Ga₃As₂Sb in I4̄m2 / DFT-r2SCAN / Debye temperature derived from elastic moduli 316.2 K
ordered Ge₀.₁₂₅Si₀.₈₇₅ in Pm, using the SnSi₇ cell parameters / DFT-PBEsol / Debye temperature derived from elastic moduli 553.7 K
Al₂InP₃ in P3m1 / DFT-PBEsol / Debye temperature derived from elastic moduli 414.8 K
SnSi₁₁ in Cm / PET-OMat-S (machine-learned potential) / Debye temperature derived from elastic moduli 527.6 K
L21 AlCo₂V / DFT-PBEsol / Debye temperature derived from elastic moduli 577.5 K
Ga2Si2O7 in C2/c / MACE-MPA-0 (machine-learned potential) / Debye temperature derived from elastic moduli 590.4 K
AgAl in R-3m / DFT-PBEsol / Debye temperature derived from elastic moduli 261.2 K
AlGa₂NAs₂ in P3m1 / DFT (LDA) / Debye temperature derived from elastic moduli 364.4 K
alpha-BiLi / DFT-r2SCAN / Debye temperature derived from elastic moduli 156.8 K [expt.: Debye temperature 133 K (calorimetric, T^3 term of low-temperature heat capacity in 1 kOe)]
NiLi₂H₄ in I4/mmm / DFT-PBEsol / Debye temperature derived from elastic moduli 448.6 K
ZnHgCdS₃ in P3m1 / DFT-PBE / Debye temperature derived from elastic moduli 220.6 K
pyrite iridium dioxide / MACE-MPA-0 (machine-learned potential) / Debye temperature derived from elastic moduli 481.7 K
rock-salt chromium mononitride in Fm3̄m / DFT (LDA) (remark: not the ground state) / Debye temperature derived from elastic moduli 691.1 K
SiC in P3m1 / DFT-PBE / Debye temperature derived from elastic moduli 1145 K [expt.: SiC (3C, F-43m): Debye temperature 1200 K (quoted as acoustic-phonon Debye temperature, approximate)]
BaCaHf2O6 in Pmm2 / DFT-PBE / Debye temperature derived from elastic moduli 438.3 K
CsS₂O₆ in R3̄m / DFT-PBE / Debye temperature derived from elastic moduli 518.1 K